Simulation summary

[PW91] antifluorite Na2Se: heat of formation = -1.2 eV/atom; vs experiment: formation enthalpy -341.4 kJ/mol (298 K)
[DFT-PBE] NaMgBO3 in C2/c, -0.5% uniaxial strain along [100] (remark: without LO-TO splitting): highest phonon wavenumber at q = 0 (without LO–TO splitting) = 1224 cm^-1
[PBE+U] hexagonal Gd2RuAg3 in No. 194: atomic volume = 21 Å³ per atom
[DFT-PBEsol] rutile TiO2 in P42/mnm: crystal density = 4.257 g/cm^3, average nearest-neighbor distance ⟨d_NN⟩ = 1.947 Å, lattice parameter along the a axis = 4.598 Å, c-axis length = 2.947 Å, minimum pair distance r_min around Ti sites = 1.947 Å; vs experiment: density 4.2 g/cm³ (rutile, specific gravity), a = 4.593, c = 2.961 Å (rutile)
[DFT-HSE06] ZnCdP2S6, sheet: ionization energy = 6.9 eV
[MACE-MPA-0 (machine-learned potential)] cubic HfZr3N4 in No. 221: G_VRH = 125.0 GPa, E_Hill = 322.9 GPa, elastic tensor component C11 = 493.6 GPa, elastic tensor component C12 = 140.7 GPa, elastic tensor component C44 = 98.95 GPa, Hill-averaged Poisson ratio = 0.292
[PET-OMAD-S (machine-learned potential)] orthorhombic SnGe3O8 in No. 71: atomic volume = 10 Å³ per atom
[DFT-PBE] monoclinic Nb3WO8 in No. 10, uniaxial [010] strain of -2%: atomic volume = 12 Å³ per atom
[DFT-PBEsol] 21R-SiC, [11-20], [1-100] shear strain component = +6.75%: electron band mass = 0.41 mₑ; vs experiment: unstrained SiC (phase not stated): electron mass 0.6 m_e (mean value)
[SevenNet-0 (machine-learned potential)] hexagonal close-packed Ti, (0001) in-plane biaxial strain of -0.8%: atomic volume = 17 Å³ per atom; vs experiment: unstrained Ti (P63/mmc): volume 17.66 Å³/atom (diffraction)
[DFT-PBE] tetragonal BaPbHf2O6 in No. 123 (remark: doubtful): hole conductivity effective mass (directional harmonic mean) = 1.572 mₑ
[PBEsol+U] monoclinic MnSbO3 in No. 15, FM state: magnetization M = 0.8 μ_B/atom
[DFT-PBEsol] orthorhombic KBiHf2O6 in No. 25, uniaxial [100] strain of +1.5% (remark: doubtful): electron band mass = 1.35 mₑ
[DFT-r2SCAN] tetragonal ZnHgSTe in No. 123: heat of formation = -0.1 eV/atom
[DFT-PBE] trigonal VSi4C4Sn in No. 156: density of states within about 0.2 eV of the Fermi energy = 0.329 states/eV per atom, spin polarization around the Fermi energy = -0.20 %, largest on-site spin moment = 1.689 μ_B
[PET-OMAD-S+D3(BJ) (machine-learned potential)] trigonal Ga2Al2Se3S in No. 156, 1.5 GPa: atomic volume = 22 Å³ per atom